r²SCAN run on NbTaTiSi6 (space group No. 3) finished: mean atomic volume = 14.3 A^3/atom
GGA-PBEsol run on Ga3Sb2P (space group Cm) finished: mean atomic volume = 25.4 A^3/atom
PET-OMAD-S (machine-learned potential) run on PbBeAsP (space group No. 160) finished: mean atomic volume = 21.8 A^3/atom
GGA-PBEsol run on silica (space group No. 9) finished: mean atomic volume = 15.5 A^3/atom [lab value: volume 14.74 Å³/atom (diffraction)]
MACE-MPA-0+D3(BJ) (machine-learned potential) run on Cd3Mg3SeTe5 (space group No. 8) finished: mean atomic volume = 33.0 A^3/atom
PET-OMat-S (machine-learned potential) run on zinc-blende GaP (space group F-43m) finished: mean atomic volume = 20.9 A^3/atom [lab value: volume 20.24 Å³/atom (diffraction)]
GGA-PBE run on Ru (space group Fm-3m) finished: mean atomic volume = 13.8 A^3/atom [lab value: Ru (P63/mmc): volume 13.55 Å³/atom (diffraction)]
rigid-ion Morse (force field) run on lithium orthogermanate (space group No. 63) finished: mean atomic volume = 9.8 A^3/atom [lab value: volume 9.60 Å³/atom (diffraction)]
GGA-PBEsol run on GaScP2O8 (space group No. 81) finished: mean atomic volume = 17.2 A^3/atom
MACE-MPA-0 (machine-learned potential) run on Ru2Pt (space group Immm) finished: mean atomic volume = 14.5 A^3/atom
PET-OMat-S (machine-learned potential) run on zirconium cobalt hydride (space group No. 63) finished: mean atomic volume = 7.9 A^3/atom
PET-OMat-S (machine-learned potential) run on manganese bismuth (space group No. 194) finished: mean atomic volume = 23.2 A^3/atom [lab value: volume 24.50 Å³/atom (diffraction)]
GGA-PBE run on FeRuSr2O6 (space group No. 225) (remark: not the ground state) finished: mean atomic volume = 12.3 A^3/atom
SevenNet-l3i5+D3(BJ) (machine-learned potential) run on CdZn2Mg3S3Se3 (space group No. 157) finished: mean atomic volume = 23.5 A^3/atom
PBE+D3(BJ) run on ordered InSe0.5S0.5 (space group No. 164) finished: mean atomic volume = 27.9 A^3/atom
GGA-PBEsol run on Na5Rb6CsO12 (space group No. 25) finished: mean atomic volume = 18.7 A^3/atom